{"formula": "Cu5Si", "sg": "P-62m", "xc": "vdW-DF3-opt2", "density of states within about 0.2 eV of the Fermi level [states/eV per atom]": 0.320}
{"formula": "tetragonal ordered NbCoSi₀.₅Ge₀.₅", "sg": "P-4m2", "xc": "revTPSS", "energy of mixing from NbCoGe and NbCoSi in the F-43m structure [meV/atom]": 0.252}
{"formula": "rhombohedral MnCN₂", "sg": "R-3m", "case": "P on the N site, 1 in 16", "lab value": "undoped MnCN2 (R-3m): band gap 3.4 eV (powder, 295 K, N K-edge X-ray emission and absorption)", "xc": "HSE06", "calculated widest gap near the Fermi level [eV]": 2.658, "calculated gap between filled and empty levels [eV]": 2.658, "net spin moment of the cell [μB]": 0.000, "largest spin moment on one atom [μB]": 4.541}
{"formula": "NaHgPS4", "sg": "I-4", "xc": "PET-OMat-S (machine-learned potential)", "formation energy [eV/atom]": -0.46}
{"formula": "monoclinic intermetallic Nb₄Ru₅Ni(110) surface", "sg": "C2/m", "case": "8.0 Å film", "xc": "LDA", "density of states within about 0.2 eV of the Fermi level [states/eV per atom]": 0.894}
{"formula": "triclinic BeCd₄SeS₄", "sg": "P1", "xc": "PET-OMAD-S+D3(BJ) (machine-learned potential)", "formation energy [eV/atom]": -0.71}
{"formula": "orthorhombic Y₅SbBi₄(100) surface", "sg": "Immm", "case": "6.6 Å film", "xc": "PBEsol", "density of states within about 0.2 eV of the Fermi level [states/eV per atom]": 0.509}
{"formula": "cubic magnesium titanium oxide Mg₆TiO₈", "sg": "Fm-3m", "case": "Ga on the Mg site, 1 in 24", "xc": "MS-B86bl", "remark": "doubtful: it includes the strain energy of another functional's geometry", "substitution energy [eV]": 4.08}
{"formula": "YScCSe", "sg": "R3m", "case": "(11-20) surface, 3.6 Å film", "xc": "r²SCAN+rVV10", "electron affinity [eV]": 2.30}
{"formula": "orthorhombic intermetallic Ti₂Pt₃(001) surface", "sg": "Cmcm", "case": "4.6 Å film", "xc": "PBEsol", "work function [eV]": 4.57}
{"formula": "Ba2Mg2BiAsH2", "sg": "P21/m", "xc": "WC", "volume [Å³/atom]": 24.0}
{"formula": "tetragonal vanadium oxide VO(001) surface", "sg": "P4/nmm", "case": "13.4 Å film", "xc": "LDA+SOC", "density of states within about 0.2 eV of the Fermi level [states/eV per atom]": 1.053, "largest spin moment on one atom [μB]": 0.749, "largest orbital moment on one atom, in size [μB]": 0.008}